formula  space group  case  experiment  functional  remark  average volume per atom [A^3/atom]
Zr$_{2}$V$_{3}$Cr  R$\bar{3}$m, no. 166  -  -  MACE-MPA-0 (machine-learned potential)  doubtful: it relaxed to a cell whose proportions differ from the given one's by over 8%  16.3
TaNO  I4$_{1}$md, no. 109  under biaxial strain of -3% in the (001) plane  unstrained TaNO (P21/c): volume = 10.76 Å³/atom (diffraction)  PBEsol  -  12.8